{"compound": "Hf3MoC2Si2", "space_group": "P3m1", "method": "DFT-PBEsol", "remark": "without LO-TO splitting", "top zone-centre optical mode [cm-1]": 622}
{"compound": "InAl2P3", "space_group": "Immm", "method": "DFT-HSE06", "remark": "without LO-TO splitting", "top zone-centre optical mode [cm-1]": 326}
{"compound": "In3AlP4", "space_group": "I-42m", "method": "DFT-r2SCAN", "remark": "without LO-TO splitting", "top zone-centre optical mode [cm-1]": 416}
{"compound": "In2SnTeO8", "space_group": "Cmmm", "system": "at 4 GPa", "method": "DFT-PBEsol", "remark": "without LO-TO splitting", "top zone-centre optical mode [cm-1]": 754}
{"compound": "Y4Au3Li", "space_group": "P4/mmm", "system": "ε_biax = -2.4% in the (001) plane", "method": "DFT-HSE06", "remark": "without LO-TO splitting", "top zone-centre optical mode [cm-1]": 339}
{"compound": "3R-WS2", "space_group": "R3m", "system": "-1.6% uniaxial strain along [1-100]", "measured": "WS2 (P63/mmc): highest zone-centre phonon = 438 cm⁻¹ (at 300 K, by infrared reflectance, on a pressed pellet)", "method": "r²SCAN+D3(BJ)", "remark": "without LO-TO splitting", "top zone-centre optical mode [cm-1]": 442}
{"compound": "B2AsN", "space_group": "P-4m2", "system": "ε_biax = +0.5% in the (001) plane", "method": "DFT-r2SCAN", "remark": "without LO-TO splitting", "top zone-centre optical mode [cm-1]": 859}
{"compound": "ordered In0.25Ga0.25Al0.5Sb", "space_group": "P-42m", "method": "PET-OMat-S+D3(BJ) (machine-learned potential)", "remark": "without LO-TO splitting", "top zone-centre optical mode [cm-1]": 316}
{"compound": "YHfIr2Al", "space_group": "I-4m2", "system": "same cell size and shape as YTiIr2Al", "method": "DFT-PBEsol", "remark": "without LO-TO splitting", "top zone-centre optical mode [cm-1]": 367}
{"compound": "La6MoO12", "space_group": "R-3", "system": "ε_biax = +0.75% in the (10-10) plane", "method": "DFT-r2SCAN", "remark": "without LO-TO splitting", "top zone-centre optical mode [cm-1]": 715}
{"compound": "diphosphorus trioxide", "space_group": "Fdd2", "method": "DFT-r2SCAN", "remark": "without LO-TO splitting", "top zone-centre optical mode [cm-1]": 999}
{"compound": "Na2CaSnSTe3", "space_group": "Cm", "method": "DFT-PBEsol", "remark": "without LO-TO splitting", "top zone-centre optical mode [cm-1]": 313}
{"compound": "In2Al2P3Bi", "space_group": "Amm2", "method": "PET-OMat-S (machine-learned potential)", "remark": "without LO-TO splitting", "top zone-centre optical mode [cm-1]": 403}
{"compound": "SrAuO2", "space_group": "P4/mmm", "method": "PET-OMAD-S (machine-learned potential)", "remark": "without LO-TO splitting", "top zone-centre optical mode [cm-1]": 535}
{"compound": "NiAu3In2", "space_group": "P-3m1", "method": "DFT-r2SCAN", "remark": "without LO-TO splitting", "top zone-centre optical mode [cm-1]": 164}
{"compound": "distrontium cuprate", "space_group": "Immm", "system": "ε_biax = +1% in the (010) plane", "method": "PET-OMAD-S (machine-learned potential)", "remark": "without LO-TO splitting", "top zone-centre optical mode [cm-1]": 543}